Crystal & Space group & System & Theory & Remark & Result & observed \\
\hline
Na2TaNbO6 & R3 & +2% biaxial strain in the (0001) plane, other dimensions held & SevenNet-l3i5 (machine-learned potential) & - & strain energy Es 9.480 meV per atom; avg. in-plane stress (+ = tension) 5.479 GPa & - \\
Al2PSb & R3m & +1% biaxial strain in the (0001) plane & revTPSS & - & atomic volume 25 Å³ per atom & - \\
LaTiAl2O6 & No. 123 & - & optB88-vdW & - & net magnetization 0.1 μ_B/atom & - \\
InGa2Sb2As & No. 44 & - & RPBE & - & atomic volume 31 Å³ per atom & - \\
MgSeO & R3 & - & DFT (r2SCAN) & doubtful: it includes the strain energy of another functional's geometry & ΔHf -1.5 eV per atom & - \\
Fe2CoBO5 & P-1 & - & DFT (r2SCAN) & - & net magnetization 0.7 μ_B/atom & - \\
Bi2Se3 (dibismuth triselenide) & - & sheet, +3% in-plane biaxial strain & DFT-PBE & - & VBM depth below vacuum 6.1 eV & - \\
In5AlP2Sb4 & No. 156 & - & DFT-PBE & - & atomic volume 32 Å³ per atom & - \\
HoV6Pb4Si2 & No. 191 & - & DFT-PBE & - & lattice parameter a 5.456 Å; unit-cell parameter c 9.099 Å & - \\
RuRhCo2 & R-3m & - & RPBE & - & density of states within about 0.2 eV of the Fermi energy 1.382 states/eV per atom; mean Fermi velocity ⟨vF⟩ 3.457 10⁵ m/s; spin polarisation near the Fermi level -18.51 %; largest atomic spin magnetic moment 1.405 μ_B & - \\
CdHgZnTe3 & P3m1 & - & hybrid DFT (HSE06) & - & calculated direct gap Eg,dir 0.503 eV & - \\
GaAlWO6 & No. 113 & (001)-plane biaxial strain: -1% & DFT-PBE & - & strain energy Es 2.872 meV per atom; avg. in-plane stress (+ = tension) -3.906 GPa & - \\
Pd2GeSi & No. 11 & (010)-plane biaxial strain: +2.25% & DFT-PBE & - & density of states within about 0.2 eV of the Fermi energy 0.277 states/eV per atom & - \\
HfZrN2 & No. 187 & +2.4% [0001] uniaxial strain & vdW-DF-C09 & doubtful & mean Fermi velocity ⟨vF⟩ 5.696 10⁵ m/s & - \\
WPb2 & No. 180 & - & DFT (r2SCAN) & - & density of states within about 0.2 eV of the Fermi energy 0.521 states/eV per atom & - \\
SnHfS2Se2 & No. 156 & lattice fixed to that of SnPtS2Se2 & PBE+D3(BJ) & - & mean NN distance 2.592 Å; mean distance d_avg of the 6 nearest atoms from the Hf site 2.597 Å & - \\
GeSiP2 & No. 156 & at a pressure of 1 GPa & GLLB-SC & - & reciprocal of the direction-averaged inverse hole effective mass 0.445 mₑ & - \\
AgCu2Sn & P-6m2 & +1.6% biaxial strain in the (0001) plane & DFT (LDA) & - & atomic volume 17 Å³ per atom & - \\
zinc-blende SnC & F-43m & - & PBEsol+D3 & - & bulk modulus B 141 GPa & - \\
KAlMo2O8 & P-3m1 & at 1.5 GPa & HSE06@PBE & - & calculated energy gap 5.8 eV & - \\
NaBiF4 (sodium bismuth tetrafluoride) & No. 166 & - & DFT (LDA) & - & C33 64.67 GPa; C44 25.02 GPa; νH 0.294; polycrystalline longitudinal sound velocity 3.985 km/s; polycrystalline shear wave velocity 2.153 km/s; Debye temperature ΘD from the average sound velocity 296.4 K & - \\
rocksalt silver monochloride & - & under +2.25% shear between [110] and [001] & PBEsol0 & - & calculated direct gap Eg,dir 4.649 eV & unstrained AgCl (Fm-3m): smallest direct gap = 5.1 eV (roughly, at an unstated temperature, from the absorption edge) \\
Pb2F2ClBr & No. 99 & -1.5% [100] uniaxial strain & DFT (r2SCAN) & - & CBM effective mass 0.46 mₑ & - \\
SnHf2N4 & No. 74 & - & PET-MAD-S 1.6 (machine-learned potential) & - & atomic volume 13 Å³ per atom & - \\
BaCaHf2O6 & No. 123 & - & DFT-PBE & doubtful & reciprocal of the direction-averaged inverse hole effective mass 1.292 mₑ & - \\
NaCl-type magnesium telluride & - & P3221 starting geometry & PBE+D3(BJ) & - & calculated energy gap 0.4 eV & MgTe (F-43m): band gap = 3.5 eV (quoted in the Experimental column of Table 1) \\
1T-hafnium(IV) sulfide & - & (0001)-plane biaxial strain: -1% & hybrid DFT (HSE06) & - & calculated direct gap Eg,dir 2.664 eV & - \\
GaSbSTe2 & - & sheet & DFT-PBE & doubtful & VBM depth below vacuum 6.1 eV & - \\
GeSc4Te7 & No. 164 & - & vdW-DF & - & CBM effective mass 0.91 mₑ & - \\
GaInAs2 & No. 156 & - & DFT-PBEsol & - & atomic volume 25 Å³ per atom & - \\
In3GaN4 & No. 6 & under +1.2% shear between [010] and [100] & DFT (r2SCAN) & without LO-TO splitting & highest-frequency Γ mode without LO–TO splitting 624 cm^-1 & - \\
HfZr3O8 & P-4m2 & +0.8% biaxial strain in the (110) plane & DFT-PBEsol & - & relative change in the (110) interplanar spacing -0.331 % & - \\